Calculated properties

formula & space group & case & measured & functional & remark & calculated band gap [eV] \\
\hline
PbHfO$_3$ & Amm2 & - & PbHfO3 (perovskite, Pbam): band gap = 3.4 eV (optical measurement) & DFT-LDA & - & 2.59 \\
MgZnC3 & P2/m & 1 + 1 superlattice & - & HSEsol & - & 1.32 \\
Y$_2$SnGe & C2/m & superlattice with 2/2 periodicity & - & HISS & - & 0.00 \\
anatase-type ZrO2 & I41/amd & - & ZrO2 (phase not stated): band gap = 5.8 eV & WC & - & 3.91 \\
CdTiAlGa & Pmmm & superlattice with 1/1 periodicity & - & rev-vdW-DF2 & - & 0.00 \\
CaPd$_2$GeSi & I4mm & - & - & rMS-RPBEl & - & 0.00 \\
Nb$_2$S & P4/nmm & - & - & PBEsol+DMFT & - & 0.00 \\
rock-salt ZnTe & - & - & ZnTe (cubic, F-43m): band gap = 2.26 eV (300 K) & HSE06 hybrid DFT & - & 0.00 \\
Li$_3$AgH$_4$Se$_2$S$_2$ & P2 & superlattice with 2/2 periodicity & - & HSE06 hybrid DFT & - & 3.61 \\
MgCdAt$_4$ & I$\bar{4}$ & superlattice with 3/3 periodicity & - & HSE06 hybrid DFT & - & 2.90 \\
PbSnSe2 & - & sheet, two layers, turned 180°, Pb over Se & - & HSE06 hybrid DFT & - & 0.00 \\
Zr2Ti2TeSSe6 & Pm & 2 + 2 superlattice & - & DFT-LDA & - & 0.00 \\
NaNbO$_3$ & P4mm & - & NaNbO3 (Pbcm): optical gap = 3.5 eV (at an unstated temperature, by electron energy-loss spectroscopy, on a polycrystal) & DD-RSH-CAM & - & 4.10 \\
MnIr$_3$ & P6$_3$/mmc & - & - & r2SCAN meta-GGA & not the ground state & 0.00 \\
HfCoB$_3$ & Cmcm & - & - & vdW-DF2 & - & 0.00 \\
Co$_2$AsTe$_2$ & - & 2D slab, 2L, θ = 180°, Te atop Co & - & HSE06+D3(BJ) & - & 0.00 \\
CoNi$_3$Se$_2$S$_2$ & Cmm2 & superlattice with 1/1 periodicity & - & HSE06 hybrid DFT & doubtful & 0.00 \\
Pb2Sb2O4ICl & Amm2 & - & - & MS2 & - & 1.83 \\
CsRbCd$_2$Sb$_2$ & P4mm & - & - & EV93 & - & 0.00 \\
TlCuO$_2$ & P6$_3$/mmc & - & - & r2SCAN meta-GGA & - & 0.00 \\
Ba$_2$Sr$_2$SbBiO & I4mm & superlattice with 1/1 periodicity & - & DFT (PBEsol) & - & 0.53 \\
GdYIn$_2$Al$_4$ & P4/mmm & superlattice with 1/1 periodicity & - & r2SCAN meta-GGA & - & 0.00 \\
PtGeSe & P2$_1$3 & - & - & r2SCAN0 & - & 1.87 \\
Hf$_2$Ta$_2$WRu & Pmm2 & superlattice with 2/2 periodicity & - & r2SCAN meta-GGA & - & 0.00 \\